Sc25 Te36 (No. 12) / r²SCAN+rVV10 / bulk modulus 39 GPa
Ni9 Pd22 Tc33 (No. 187) / DFT-r2SCAN / volume 13.8 Å³/atom
Al5 Be1 Li4 Mg4 Na1 Te20 Zn5 (No. 1) / DFT-HSE06 / calculated band gap 2.77 eV
Cl1 La2 O2 Sn1 (No. 129) / r²SCAN+rVV10 / volume 21.2 Å³/atom
Al1 Si3 Ti2 (No. 38), (115) surface / DFT-r2SCAN / surface energy 1.79 J/m2
Ba1 Si2 (No. 227) / r²SCAN+rVV10 / bulk modulus 39 GPa; vs measured: Ba1 Si2 (Pnma): bulk modulus 27.94 GPa (powder, high-pressure X-ray diffraction)
MgInSbTe (Pmn21) / r²SCAN+rVV10 / density 4.72 g/cm³ / energy above competing phases 51 meV/atom / cohesive energy 3.00 eV/atom
Cs11La13N2Se6S17 (Pm) / DFT-r2SCAN / formation energy -2.08 eV/atom